First-principles data

Crystal & Symmetry & Case & Functional & Remark & Computed electronic band gap [eV] & lab value \\
\hline
Al6N5P & Cm & -2% biaxial strain in the (001) plane & DFT (PBE) & - & 0.41 & - \\
monoclinic Hf2 Mo5 N7 & C2/m, #12 & - & r²SCAN+SOC & - & 0.00 & - \\
S2 W1 & - & 2D sheet & DFT (PBE) & - & 1.82 & - \\
hexagonal Al1 Ga1 In2 S6 & P$\bar{6}$m2, #187 & under an applied pressure of 1 GPa & WC & - & 0.16 & - \\
cubic Ba2 O6 Sn1 Ti1 & Fm$\bar{3}$m, #225 & - & GW (G0W0@PBE) & - & 4.67 & - \\
cubic As1 Na6 O8 P1 & P23, #195 & under an applied pressure of 5 GPa & HSE06@PBE & - & 5.62 & - \\
monoclinic Al2 Ga1 N4 Sc1 & Cm, #8 & - & r²SCAN+rVV10 & - & 3.53 & - \\
RbCaInP2 & P-4m2 & +2.4% biaxial strain in the (001) plane, other dimensions held & PBEsol+D3(BJ) & - & 0.79 & - \\
trigonal Al2 Ta1 Ti1 & P3m1, #156 & - & TPSS & - & 0.00 & - \\
monoclinic As1 In6 P5 & Cm, #8 & +1% axial strain in the [001] direction & HSE06@PBE & - & 1.14 & - \\
cubic Co3 Mn1 & Pm$\bar{3}$m, #221 & - & WC & not the ground state; doubtful & 0.00 & - \\
orthorhombic O4 Sn3 Zn1 & Pmm2, #25 & -2.25% equibiaxial strain in (001) & PBE+D3(BJ) & doubtful & 0.22 & - \\
NbCl2Br2 & Cm & at 1.5 GPa & PBE0@PBE & - & 2.40 & - \\
tetragonal Pb2 S2 Se1 Sn1 & I4mm, #107 & +0.5% axial strain in the [100] direction & DFT (PBEsol) & - & 0.00 & - \\
monoclinic Ge2 S5 Sb2 & Cm, #8 & - & DFT-LDA & - & 0.19 & - \\
rhombohedral Na1 P1 S1 Se1 & R3m, #160 & - & DFT (PBE) & - & 0.64 & - \\
CdI2-type SnSe$_{2}$ & - & +1.5% axial strain in the [11$\bar{2}$0] direction & HSE06 hybrid DFT & - & 0.73 & unstrained SnSe2 (P-3m1): band gap 1.0 eV \\
trigonal Ga4 S1 Se2 Te1 & P3m1, #156 & P3m1 atomic arrangement with 0% mixed pairs & DFT-LDA & - & 0.33 & - \\
cubic BP & - & - & r2SCAN meta-GGA & - & 1.42 & band gap 2.0 eV (zinc blende) \\
orthorhombic Hf2 Nb1 O8 V1 & Pmm2, #25 & - & DFT (PBEsol) & - & 0.00 & - \\
orthorhombic O4 Ta1 V1 & Cmc2$_{1}$, #36 & - & DFT (PBEsol) & - & 0.23 & - \\
rhombohedral Al1 O6 Sc1 Y2 & R$\bar{3}$, #148 & - & rSCAN & - & 4.98 & - \\
monoclinic Pt1 S4 Zr1 & P2/c, #13 & under an applied pressure of 1 GPa & optB88-vdW & - & 0.80 & - \\
ScZn2Te3H & P-6m2 & - & HSE06 hybrid DFT & - & 0.00 & - \\
alpha-Si$_{3}$N$_{4}$ & - & +2.4% axial strain in the [11$\bar{2}$0] direction & PBE0@PBE & - & 6.53 & unstrained Si3N4 (P31c): optical gap 5.6 eV (powder, diffuse reflectance edge) \\
orthorhombic Cd1 O4 Sn3 & Pmm2, #25 & under an applied pressure of 3 GPa & r²SCAN+rVV10 & - & 0.00 & - \\
tetragonal B1 N3 Sc2 & P4/mmm, #123 & - & AM05 & - & 0.00 & - \\
Sr2TiSnO6 & Fm-3m & -2% biaxial strain in the (001) plane & DFT (PBEsol) & - & 3.21 & - \\
trigonal Se & - & +0.8% equibiaxial strain in (0001) & PBEsol+D3 & - & 0.26 & unstrained Se (P3121): band gap 1.8 eV (298 K) \\
rhombohedral Hf2 O8 Sn1 Zr1 & R3m, #160 & - & HSE06 hybrid DFT & - & 3.92 & - \\
tetragonal O2 Si1 & I4$_{1}$/amd, #141 & -2.4% axial strain in the [100] direction & RPBE & - & 5.64 & unstrained O2 Si1 (amorphous, fused silica): band gap 9.0 eV (298 K) \\
Mo6InS8 & R-3 & -0.75% biaxial strain in the (0001) plane & GFN1-xTB (tight binding) & - & 0.00 & - \\